Simulation summary

According to PBE, Mn2STe (space group P-6m2) ([11-20], [0001] shear strain component = +3.6%) has a net spin moment of 0.00 μB per atom.

According to rev-vdW-DF2, HgPbSSe (space group R3m) has a calculated direct gap Eg,dir of 0.735 eV.

At the r2SCAN level, Ti2SrBaO6 (space group Cm) (+3% biaxial strain parallel to (001)) shows a min. optical phonon freq. at Γ (imag. as negative) of 88.21 cm-1, an orientationally averaged electronic relative permittivity εr,∞ of 5.021 and a directionally averaged long-wavelength refractive index of 2.241. In the lab, Ba0.5Sr0.5TiO3 (alloy, Pm-3m) shows an electronic permittivity of 5.43 (298 K, square of refractive index, film deposited at 25% OMR, refractive index squared). In the lab, Ba0.5Sr0.5TiO3 (alloy, cubic perovskite, Pm-3m) shows a refractive index of 2.19 (at 850 nm, 298 K, average over 800-900 nm, polycrystalline PLD film on quartz, transmittance).

At the LDA level, ZrTiSn2 (space group Pmn21) (-2.25% biaxial strain in the (010) plane) shows a calculated electronic band gap of 0.00 eV.

At the PBE level, SnSiO4 (space group P-3m1) shows an atomic volume of 22.4 Å3/atom.

According to HSEsol, a two-dimensional structure of InScSb2Te6 has a calculated direct gap Eg,dir of 1.288 eV.

According to PBEsol, Pb4GeSn3 (space group Cm) has a mean density of states in a window of roughly ±0.2 eV centred on EF of 0.180 states/eV per atom.

At the PBEsol level, Cd2MnDy4Li (space group R-3m) shows a net spin moment of 2.75 μB per atom.

According to PBE, cubic TiPbO3 (space group Pm-3m) (starting from the Pm-3m structure) has an atomic volume of 12.5 Å3/atom. When TiPbO3 (P4mm) is measured, the volume is 12.67 Å³/atom (158 K, diffraction).

According to PBE, Zr2BiKO6 (space group Pmm2) (under uniaxial strain of +1.2% in the [010] direction) (remark: doubtful) has an effective mass of electrons of 1.32 m_e.

At the PBE level, HfZn2SiO6 (space group R3) shows a calculated electronic band gap of 3.60 eV.

At the PET-OMat-S (machine-learned potential) level, La3FeAl2O9 (space group P4/mmm) (at 4 GPa) shows an atomic volume of 11.0 Å3/atom.

At the SevenNet-l3i5 (machine-learned potential) level, HfPbO3 (space group I4/m) shows a formation energy from the elements of -2.52 eV/atom.

According to PBEsol, CuZn2O3 (space group R3) (at 5 GPa) (remark: doubtful) has a mean density of states in a window of roughly ±0.4 eV centred on EF of 0.464 states/eV per atom and a near-EF spin polarization of -39.01 %.

At the PBE+D3 level, CuSr2SbO6 (space group Fm-3m) (under uniaxial strain of -1% in the [001] direction) shows a mean density of states in a window of roughly ±0.2 eV centred on EF of 0.192 states/eV per atom, a near-EF spin polarization of -63.29 % and a maximum atom-resolved spin moment of 0.997 Bohr magnetons.

At the PBE+D3 level, wurtzite CdSe (space group P63mc) shows a single-crystal elastic constant C33 of 76.94 GPa, a single-crystal elastic constant C44 of 9.88 GPa, an isotropic Poisson ratio (VRH) of 0.395, a vL (polycrystal) of 3.472 km/s, an isotropic aggregate VS of 1.445 km/s and a Debye temperature ΘD from the average sound velocity of 158.7 K. In the lab, it shows a C33 of 84.5 GPa (wurtzite), a C44 of 13 GPa (hexagonal, 298 K, ultrasound), a Poisson's ratio of 0.37, a longitudinal speed of sound of 3.68 km/s (polycrystal, 295 K, ultrasonic pulse-echo), a transverse speed of sound of 1.54 km/s (single crystal, 300 K, piezoelectrically active shear mode) and a Debye temperature of 181 K.

According to PET-OMat-S (machine-learned potential), matlockite-type BaFCl (space group P4/nmm) has a min. optical phonon freq. at Γ (imag. as negative) of 76.98 cm-1.

According to r2SCAN, FeRbPO4 (space group P2_1) has a maximum atom-resolved spin moment of 3.610 Bohr magnetons.

At the PET-OMat-S+D3(BJ) (machine-learned potential) level, Mg3Sb2 (space group P-3m1) shows a G_VRH of 19.27 GPa, an isotropic Young's modulus in the Voigt–Reuss–Hill (VRH) scheme of 51.04 GPa, a single-crystal elastic constant C11 of 76.91 GPa, a single-crystal elastic constant C12 of 43.67 GPa, a single-crystal elastic constant C13 of 29.91 GPa and a single-crystal elastic constant C33 of 77.12 GPa. As measured, it has a shear modulus of 15.7 GPa (resonant ultrasound spectroscopy) and a Young's modulus of 41 GPa (approximate value).

At the PBEsol level, W3Ta3N4 (space group P4mm) shows a mean density of states in a window of roughly ±0.2 eV centred on EF of 0.290 states/eV per atom.

According to PBE0@PBE, ZnCdSeTe (space group Pmm2) has a calculated electronic band gap of 2.13 eV.

According to PBEsol, NiCo2Ru (space group P4/mmm) (remark: not the ground state) has a D_calc of 10.40 g/cm³, an avg. NN distance rNN of 2.469 Å, a lattice constant a of 2.528 Å, a cell length c of 6.937 Å and an average nearest-neighbor distance at the 12-coordinate Ru site of 2.532 Å.

According to PBEsol, Ni3Pt2Fe5 (space group P4/mmm) has a mean density of states in a window of roughly ±0.2 eV centred on EF of 0.726 states/eV per atom, a near-EF spin polarization of -48.01 % and a maximum atom-resolved spin moment of 2.713 Bohr magnetons.

At the PBEsol level, V3TiO8 (space group Pmmm) shows a mean density of states in a window of roughly ±0.4 eV centred on EF of 0.497 states/eV per atom, a near-EF spin polarization of 80.83 % and a maximum atom-resolved spin moment of 1.050 Bohr magnetons.